{"compound": "PtNiSi (100) surface", "space_group": "P4/nmm, No. 129", "system": "12.4 Å film", "method": "r2SCAN-L", "electronic DOS in a window of about ±0.2 eV centered on the Fermi energy [states/eV per atom]": 0.327}
{"compound": "RhPt8Pd2", "space_group": "C2/m", "system": "(100) surface, 13.6 Å film", "method": "r2SCAN+SOC", "electronic DOS in a window of about ±0.2 eV centered on the Fermi energy [states/eV per atom]": 1.570}
{"compound": "YPd2Sn", "space_group": "Fm-3m", "system": "(110) surface, 7.1 Å film", "method": "HSE", "electronic DOS in a window of about ±0.2 eV centered on the Fermi energy [states/eV per atom]": 0.294}
{"compound": "RuB (ruthenium monoboride)", "space_group": "Immm, No. 71", "method": "GAM", "electronic DOS in a window of about ±0.2 eV centered on the Fermi energy [states/eV per atom]": 0.316, "average vF [10⁵ m/s]": 5.931}
{"compound": "Ca4AlSn3 (101) surface", "space_group": "I4/mcm, No. 140", "system": "13.3 Å film", "method": "GGA-PBEsol", "electronic DOS in a window of about ±0.2 eV centered on the Fermi energy [states/eV per atom]": 0.329}
{"compound": "HfMoN2 (010) surface", "space_group": "Pnma, No. 62", "system": "7.5 Å film", "method": "r2SCAN+SOC", "electronic DOS in a window of about ±0.2 eV centered on the Fermi energy [states/eV per atom]": 0.364}
{"compound": "Pr2CuO4", "space_group": "I4/mmm", "method": "PBEsol+SOC", "electronic DOS in a window of about ±0.2 eV centered on the Fermi energy [states/eV per atom]": 1.930, "maximum atom-resolved spin moment [Bohr magnetons]": 1.640, "largest absolute orbital contribution to an atom's magnetic moment [Bohr magnetons]": 1.349, "lab value": "ordered moment = 0.45 μB (single crystal, for Cu, 20 K, single-crystal neutron diffraction)"}
{"compound": "Sc8RuCu2 (110) surface", "space_group": "C2/m, No. 12", "system": "13.4 Å film", "method": "GGA-PBEsol", "electronic DOS in a window of about ±0.2 eV centered on the Fermi energy [states/eV per atom]": 1.051}
{"compound": "Y2TeSe (110) surface", "space_group": "P4mm, No. 99", "system": "5.8 Å film", "method": "HSE", "electronic DOS in a window of about ±0.2 eV centered on the Fermi energy [states/eV per atom]": 0.401}
{"compound": "Sc2TiB6 (10-10) surface", "space_group": "P6/mmm, No. 191", "system": "9.3 Å film", "method": "TM", "electronic DOS in a window of about ±0.2 eV centered on the Fermi energy [states/eV per atom]": 0.305}
{"compound": "Mg2IrZn2 (001) surface", "space_group": "C2/c, No. 15", "system": "13.2 Å film", "method": "GGA-PBEsol", "electronic DOS in a window of about ±0.2 eV centered on the Fermi energy [states/eV per atom]": 0.272}
{"compound": "La6AlTe2 (10-10) surface", "space_group": "P-62m, No. 189", "system": "14.9 Å film", "method": "GGA-PBEsol", "electronic DOS in a window of about ±0.2 eV centered on the Fermi energy [states/eV per atom]": 1.347}
{"compound": "Ga3NAsSb (100) surface", "space_group": "Imm2, No. 44", "system": "7.5 Å film", "method": "r2SCAN+SOC", "electronic DOS in a window of about ±0.2 eV centered on the Fermi energy [states/eV per atom]": 0.113}
{"compound": "LaPdSn2 (100) surface", "space_group": "Cmcm, No. 63", "system": "11.2 Å film", "method": "r2SCAN+SOC", "electronic DOS in a window of about ±0.2 eV centered on the Fermi energy [states/eV per atom]": 0.597}
{"compound": "NaFeP (101) surface", "space_group": "P4/nmm, No. 129", "system": "9.8 Å film", "method": "GGA-PBEsol", "electronic DOS in a window of about ±0.2 eV centered on the Fermi energy [states/eV per atom]": 0.604, "spin polarisation near the Fermi level [%]": -14.95, "maximum atom-resolved spin moment [Bohr magnetons]": 1.466}
{"compound": "Pd3S2", "space_group": "R32, No. 155", "method": "optB88-vdW", "electronic DOS in a window of about ±0.2 eV centered on the Fermi energy [states/eV per atom]": 0.368}
{"compound": "Ni2Cu2Al3 (11-20) surface", "space_group": "R3m, No. 160", "system": "6.7 Å film", "method": "r2SCAN+rVV10", "electronic DOS in a window of about ±0.2 eV centered on the Fermi energy [states/eV per atom]": 0.641}
{"compound": "VMo", "system": "slab model of the (001) surface, about 12 Å thick ({100} on the underlying cubic axes)", "method": "r²SCAN", "electronic DOS in a window of about ±0.2 eV centered on the Fermi energy [states/eV per atom]": 1.191}
{"compound": "Au2Zn2In", "space_group": "P4/mbm, No. 127", "method": "r2SCAN+SOC", "electronic DOS in a window of about ±0.2 eV centered on the Fermi energy [states/eV per atom]": 0.275}
{"compound": "CeAgAs2 (100) surface", "space_group": "P4/nmm, No. 129", "system": "6.1 Å film", "method": "r²SCAN", "electronic DOS in a window of about ±0.2 eV centered on the Fermi energy [states/eV per atom]": 1.610, "spin polarisation near the Fermi level [%]": 74.55, "maximum atom-resolved spin moment [Bohr magnetons]": 0.622}
{"compound": "Sc2HfIr2 (11-20) surface", "space_group": "P-3m1, No. 164", "system": "4.5 Å film", "method": "HSE", "electronic DOS in a window of about ±0.2 eV centered on the Fermi energy [states/eV per atom]": 0.750}
{"compound": "BaAg2Al2", "space_group": "P4/nmm", "system": "(100) surface, 9.2 Å film", "method": "GGA-PBEsol", "electronic DOS in a window of about ±0.2 eV centered on the Fermi energy [states/eV per atom]": 0.743}
{"compound": "Ni5Ge (100) surface", "space_group": "Cmmm, No. 65", "system": "3.5 Å film", "method": "r²SCAN", "electronic DOS in a window of about ±0.2 eV centered on the Fermi energy [states/eV per atom]": 0.993, "spin polarisation near the Fermi level [%]": -49.77, "maximum atom-resolved spin moment [Bohr magnetons]": 0.692}
{"compound": "PdCu5Zn6 (010) surface", "space_group": "Cmmm, No. 65", "system": "11.4 Å film", "method": "r²SCAN", "electronic DOS in a window of about ±0.2 eV centered on the Fermi energy [states/eV per atom]": 0.352}